Computed values

Calculations on InBAsP (Pmn21) (-2.4% (001) biaxial strain) with PBEsol yield a calculated Eg^dir of 0.197 eV.
Calculations on α-MnAs with SCAN yield a calculated bandgap of 0.00 eV. Experimentally, it has a band gap of 0 eV (metallic, no gap).
With PBEsol, we obtain for 2H-ZnS (+3% strain applied along the [1-100] axis) a V/N of 19.5 Å³ per atom. In experiments on unstrained ZnS (P63mc), the volume is 19.81 Å³/atom (diffraction).
With LDA, we obtain for Sb2POF (P4/nmm) a V/N of 16.8 Å³ per atom.
With MACE-MPA-0 (machine-learned potential), we obtain for ordered Hf0.5Ti0.5Si (Pmc21) (-2% strain applied along the [010] axis) a V/N of 15.8 Å³ per atom.
With MACE-MPA-0+D3(BJ) (machine-learned potential), we obtain for Y3Si6N11 (P4bm) (+1.5% (001) biaxial strain) a total energy per atom referenced to zero strain of 5.857 meV atom⁻¹ and an average in-plane stress (tensile positive) of 5.192 GPa.
With LDA, we obtain for gray As (remark: doubtful: it includes the strain energy of another functional's geometry) a ΔE relative to Cmce of -53.76 meV atom⁻¹.
With HSE03, we obtain for SnGeSi2O8 (Cmmm) (+1.6% (001) biaxial strain) a calculated Eg^dir of 3.544 eV.
With LDA, we obtain for VSnSSe3 (P3m1) a magnetic moment per atom of 0.16 μB/atom.
With PW91, we obtain for SiIn (F-43m) a DOS near EF (about ±0.2 eV) of 0.711 states/eV per atom and a ⟨vF⟩ of 6.630 10⁵ m/s.
With PBEsol, we obtain for Zr2TiPdSi4 (Pm) (-1.2% biaxial strain in the (010) plane) a V/N of 15.9 Å³ per atom.
Calculations on MoHfNa2O6 (R3) with SCAN yield a calculated Eg^dir of 2.183 eV.
With PBE+U, we obtain for Bi2VNiO8 (Imm2) a magnetic moment per atom of 0.00 μB/atom.
With PBEsol, we obtain for a freestanding sheet of ordered WS1.5Se0.5 (uniaxially strained in-plane by +0.5%, normal to a shortest lattice vector) a calculated bandgap of 1.82 eV.
Calculations on ZB InP (+2.4% strain applied along the [001] axis) with rSCAN yield a lowest zone-center optical phonon frequency (negative if imaginary) of 292.7 cm⁻¹.
Calculations on Nb2CN (P4/mmm) with PET-OMat-S (machine-learned potential) yield a V/N of 11.2 Å³ per atom.
Calculations on SiNb2N3 (P-3m1) (-3.6% (0001) biaxial strain) with PBEsol+SOC yield a DOS near EF (about ±0.4 eV) of 0.291 states/eV per atom.
Calculations on ZrMnO3 (R3c) (-3% (0001) biaxial strain) with PBE yield an average electron effective mass of 1.63 m_0.
With HSE06, we obtain for ZrSiC2 (P63mc) a calculated bandgap of 1.28 eV.
Calculations on Ni2CuSn (F-43m) with revPBE yield a DOS near EF (about ±0.2 eV) of 0.593 states/eV per atom and a ⟨vF⟩ of 5.851 10⁵ m/s.
With r2SCAN+rVV10, we obtain for Ir3La (R-3m) a DOS near EF (about ±0.4 eV) of 0.823 states/eV per atom.
With PBEsol, we obtain for GaSc2N3 (P3m1) a V/N of 13.2 Å³ per atom.
With optB88-vdW, we obtain for WVS2Se2 (P3m1) a DOS near EF (about ±0.4 eV) of 0.301 states/eV per atom, a spin polarisation near the Fermi level of -22.30 % and a largest local magnetic moment (spin contribution) of 0.861 μB.
Calculations on Cu3AgO2 (Cmce) (+2% [100] uniaxial strain, lateral dimensions fixed) with PBEsol yield a total energy per atom referenced to zero strain of 1.527 meV atom⁻¹ and a uniaxial stress σ (positive in tension) of 2.047 GPa.
With GLLB-SC, we obtain for Cs2HfS3 (P21/m) (-1.5% uniaxial strain along [001]) (remark: doubtful) a hole effective mass mh* harmonically averaged over directions of 0.979 m_0.
Calculations on paraguanajuatite (Bi2Se3) with GFN1-xTB (tight binding) yield a single-crystal elastic constant C44 of 15.24 GPa and a Hill-averaged Poisson ratio of 0.329.
Calculations on SbB2N3 (P63/mmc) with LDA (remark: doubtful: it includes the strain energy of another functional's geometry) yield a formation energy of 0.40 eV atom⁻¹.
Calculations on VRb3F7 (P4/mbm) with PBE+U yield a length of lattice vector a of 8.332 Å and a cell parameter along the c axis of 5.964 Å.
With PBEsol, we obtain for GaScO3 (R32) a V/N of 10.7 Å³ per atom.
Calculations on Ti2WHfSi4 (Pm) with SevenNet-l3i5 (machine-learned potential) yield a G_Hill of 64.45 GPa, an E_Hill of 171.8 GPa, a Hill-averaged Poisson ratio of 0.333, a speed of sound (longitudinal, polycrystalline) of 5.769 km/s, a polycrystalline transverse sound velocity of 2.886 km/s and a Debye temperature from elastic constants of 388.2 K.
Calculations on Na2Ag2Cl3Br (Pmm2) with MACE-MPA-0 (machine-learned potential) (remark: without LO-TO splitting) yield an ω_max(Γ) of 177 cm⁻¹.
With MACE-MPA-0 (machine-learned potential), we obtain for ScIn3O6 (R3) a lowest zone-center optical phonon frequency (negative if imaginary) of 124.9 cm⁻¹.